DFT results

Pb3ZrTi2O9 (P-3m1) | GGA-PBE | a: 5.711 angstrom | cell length c: 7.093 angstrom | calculated density: 7.895 g/cc | average nearest-neighbor distance: 2.109 angstrom
WMoIrO9 (P4mm) | GGA-PBEsol | a: 3.784 angstrom | cell length c: 11.34 angstrom | calculated density: 6.298 g/cc | average nearest-neighbor distance: 1.887 angstrom
WNb (Pm-3m), at 16 GPa | GGA-PBE | a: 3.174 angstrom | calculated density: 14.37 g/cc | average nearest-neighbor distance: 2.749 angstrom | shortest center-to-vertex distance in the Nb coordination polyhedron: 2.749 angstrom | largest Nb–ligand distance in the first coordination shell: 2.749 angstrom | (V − V_0)/V_0: -5.909 %
ordered Hg0.2Zn0.8Te (I-4m2) | GGA-PBEsol | a: 4.335 angstrom | cell length c: 30.85 angstrom | calculated density: 6.301 g/cc | average nearest-neighbor distance: 2.644 angstrom
CuCrS2 (R3m), -2% biaxial strain in the (0001) plane | GGA-PBEsol | a: 3.393 angstrom | cell length c: 18.39 angstrom | calculated density: 4.881 g/cc | average nearest-neighbor distance: 2.252 angstrom | shortest center-to-vertex distance in the S coordination polyhedron: 2.178 angstrom | largest S–ligand distance in the first coordination shell: 2.433 angstrom; vs experimental value: unstrained CuCrS2 (R3m): a = 3.481, c = 18.697 Å (300 K, diffraction)
MoFeGa (I4mm), +1.2% uniaxial strain along [001] | GGA-PBEsol (remark: doubtful) | a: 2.822 angstrom | cell length c: 9.785 angstrom | calculated density: 9.443 g/cc | average nearest-neighbor distance: 2.497 angstrom | shortest center-to-vertex distance in the Ga coordination polyhedron: 2.478 angstrom | largest Ga–ligand distance in the first coordination shell: 3.031 angstrom
ordered Ge0.5Si0.5O2 (I41md) | GGA-PBEsol | a: 6.096 angstrom | cell length c: 5.576 angstrom | calculated density: 5.280 g/cc | average nearest-neighbor distance: 1.791 angstrom | shortest center-to-vertex distance in the Si coordination polyhedron: 1.767 angstrom | largest Si–ligand distance in the first coordination shell: 1.861 angstrom
Pt3In3BC (Amm2) | GGA-PBE | a: 3.191 angstrom | unit-cell parameter b: 6.773 angstrom | cell length c: 15.95 angstrom | calculated density: 9.177 g/cc | average nearest-neighbor distance: 2.358 angstrom
ScGe2SbTe5 (P3m1), +1.5% biaxial strain in the (0001) plane | rev-vdW-DF2 | a: 4.277 angstrom | cell length c: 16.87 angstrom | calculated density: 5.902 g/cc | average nearest-neighbor distance: 2.946 angstrom | shortest center-to-vertex distance in the Te coordination polyhedron: 2.899 angstrom | largest Te–ligand distance in the first coordination shell: 3.273 angstrom
Ti3Zn (Pmm2) | GGA-PBEsol | a: 2.780 angstrom | unit-cell parameter b: 4.657 angstrom | cell length c: 4.889 angstrom | calculated density: 5.484 g/cc | average nearest-neighbor distance: 2.768 angstrom | shortest center-to-vertex distance in the Zn coordination polyhedron: 2.755 angstrom
Ti2InC MAX phase | GGA-PBE | a: 3.145 angstrom | cell length c: 14.21 angstrom | calculated density: 6.073 g/cc | average nearest-neighbor distance: 2.357 angstrom; vs experimental value: a = 3.13, c = 14.06 Å (MAX phase), density = 6.2 g/cm³ (theoretical density from lattice parameters)
Ta3NbV2N6 (P321), biaxially strained by +1.6% in the (0001) plane | GGA-PBEsol | a: 5.183 angstrom | cell length c: 5.576 angstrom | calculated density: 10.52 g/cc | average nearest-neighbor distance: 2.066 angstrom | shortest center-to-vertex distance in the V coordination polyhedron: 2.111 angstrom | largest V–ligand distance in the first coordination shell: 2.123 angstrom
Hf5ZrN6 (P2/m) | GGA-PBEsol | a: 5.512 angstrom | unit-cell parameter b: 3.184 angstrom | cell length c: 7.795 angstrom | calculated density: 12.96 g/cc | average nearest-neighbor distance: 2.235 angstrom | angle β between the conventional lattice vectors a and c: 90.05 deg
Hg6SeTe5 (P3m1) | GGA-PBEsol | a: 4.567 angstrom | cell length c: 22.35 angstrom | calculated density: 7.899 g/cc | average nearest-neighbor distance: 2.780 angstrom | shortest center-to-vertex distance in the Hg coordination polyhedron: 2.665 angstrom | largest Hg–ligand distance in the first coordination shell: 2.833 angstrom
aluminum nitride (AlN) | LDA | a: 3.094 angstrom | cell length c: 4.954 angstrom | calculated density: 3.314 g/cc | average nearest-neighbor distance: 1.880 angstrom | shortest Al–X distance (X any atom): 1.880 angstrom; vs experimental value: a = 3.111, c = 4.98 Å, density = 3.3 g/cm³ (ceramic, AlN > 97%)
MgSnAs2 (R3m) | GGA-PBEsol | a: 4.290 angstrom | cell length c: 20.77 angstrom | calculated density: 4.408 g/cc | average nearest-neighbor distance: 2.582 angstrom | shortest center-to-vertex distance in the Mg coordination polyhedron: 2.535 angstrom | largest Mg–ligand distance in the first coordination shell: 2.716 angstrom